Simulation summary

r2SCAN gives ordered GaTe₀.₅Se₀.₅ (P4mm, #99) an enthalpy of formation of -0.31 eV per atom.
PBEsol gives SnCuS₂ (Pmna, #53) a mean atomic volume of 19.1 Å^3/atom.
MS2 gives Cu₂MgSiSeSTe₂ (Cm, #8) (remark: doubtful: it includes the strain energy of another functional's geometry) an enthalpy of formation of -0.40 eV per atom.
PBEsol gives TiRhGa (P6₃/mmc, #194) a D(E) averaged from about 0.2 eV below to about 0.2 eV above E_F of 0.591 states/eV per atom, a VRH shear modulus G of 61.05 GPa, a Hill-averaged Young's modulus of 164.9 GPa, a C11 of 315.8 GPa, a C12 of 166.9 GPa and a C13 of 93.05 GPa.
HSE06 predicts that CaAuAs (P6̄m2, #187) (uniaxial strain ε = +3% along [11̄00]) has a computed band gap of 0.00 eV.
HSE06 predicts that Sn₂Cd₃SSe₄ (Imm2, #44) has a computed lowest direct band-gap energy E_dir of 2.139 eV.
M11-L predicts that Sc2BiSbO8 (Cmmm) has a computed lowest direct band-gap energy E_dir of 0.734 eV.
As measured, unstrained InVO4 (Cmcm) has a volume of 13.53 Å³/atom (diffraction). r2SCAN gives CrVO4-type InVO₄ (uniaxial strain ε = +0.8% along [100]) a mean atomic volume of 13.6 Å^3/atom.
revTPSS gives Pd₂In₃ (P3̄m1, #164) a D(E) averaged from about 0.2 eV below to about 0.2 eV above E_F of 0.300 states/eV per atom.
PET-OMat-S (machine-learned potential) predicts that ScPtZn (I4mm, #107) has a lowest zone-center optical phonon frequency (negative if imaginary) of 107.7 1/cm.
PET-OMAD-S (machine-learned potential) predicts that In2B4As3Bi3 (P3m1) has a C44 of 25.56 GPa, a Poisson's ratio (Voigt–Reuss–Hill average) of 0.294, a longitudinal sound velocity v_l (polycrystalline) of 3.914 km s⁻¹, a polycrystalline shear wave velocity of 2.114 km s⁻¹ and a θ_D from elastic constants of 252.1 K.
Experimentally, YCd (Pm-3m) has a volume of 25.72 Å³/atom (diffraction). PBEsol gives YCd (R-3m) a mean atomic volume of 25.1 Å^3/atom.